Calculated properties

tetragonal H4Rb2Zn [I4/mmm] by GGA-PBEsol → formation energy per atom -0.1 eV atom⁻¹
hexagonal Cl2HgNO3Rb [P63/mmc] by LAK (remark: doubtful: it includes the strain energy of another functional's geometry) → formation energy per atom -1.0 eV atom⁻¹
tetragonal MoO5Pb2 [I4mm] by r²SCAN → formation energy per atom -1.7 eV atom⁻¹; vs measured: MoO5Pb2 (C2/m): formation enthalpy -1274 kJ/mol, or -1.651 eV/atom (298.15 K, solution calorimetry)
inverse Heusler CoFe2Si [F-43m] by MACE-MPA-0 (machine-learned potential) → formation energy per atom -0.3 eV atom⁻¹
tetragonal Ag2Se2Tl [I4/mmm] by AM05 (remark: doubtful: it includes the strain energy of another functional's geometry) → formation energy per atom -0.1 eV atom⁻¹
rhombohedral Br3LiNa2O3W [R3] by GGA-PBEsol → formation energy per atom -1.7 eV atom⁻¹
monoclinic AgAu6In2 [C2/m] by HSE → formation energy per atom -0.1 eV atom⁻¹
trigonal S6Te4Ti5 [P3m1] by LDA (remark: doubtful: it includes the strain energy of another functional's geometry) → formation energy per atom -1.3 eV atom⁻¹
monoclinic CaCs2Te4Zn2 [C2/m] by PET-OMat-S (machine-learned potential) → formation energy per atom -1.0 eV atom⁻¹
tetragonal B2CSe [I-42d] by GGA-PBEsol → formation energy per atom 0.0 eV atom⁻¹
orthorhombic Ag2IrMo2Pt3 [Pmm2] by PET-OMat-S (machine-learned potential) → formation energy per atom 0.0 eV atom⁻¹
monoclinic Br2ClCs2ISn [Pm] by PET-OMat-S (machine-learned potential) → formation energy per atom -1.4 eV atom⁻¹